DFT results

Crystal  Space group  Case  Method  Remark  Result  measured
ZrSiC2  Pm  -  r²SCAN  -  calculated density 4.712 g/cm³; average nearest-neighbor distance 1.970 Å; cell parameter a 5.571 Å; lattice parameter b 3.292 Å; c-axis lattice parameter 13.91 Å; conventional unit-cell parameter β 98.12 °  -
MgMnTe<sub>2</sub>  P-4m2  -  r2SCANh  -  calculated bandgap 3.33 eV  -
HgTe  P3221  -  LDA  doubtful  CBM effective mass 0.65 m0  HgTe (cubic, F-43m): electron mass 0.03 m_e
MgFe2O4  I41/amd  -2.4% uniaxial strain along [100], other dimensions held  HSE06  -  calculated bandgap 2.73 eV  -
CdMnS2  P3m1  -  PBE  not the ground state  calculated bandgap 0.53 eV  Mn0.5Cd0.5S (alloy): optical gap 2.24 eV (powder, direct-gap plot, (αhν)^2, diffuse reflectance Tauc plot)
NbSe<sub>2</sub>Br<sub>2</sub>  C2/m  under biaxial strain of +1.2% in the (001) plane  PBE+D3(BJ)  without LO-TO splitting  highest optical phonon frequency at Γ 336 cm^-1  -
InAlP<sub>2</sub>  P-4m2  -1% axial strain in the [001] direction  PBEsol  -  volume 22.7 Å^3/atom  -
CaF<sub>2</sub> (calcium fluoride)  P4<sub>2</sub>/mnm  -  r²SCAN  -  volume 15.9 Å^3/atom  CaF2 (Fm-3m): volume 13.59 Å³/atom (diffraction)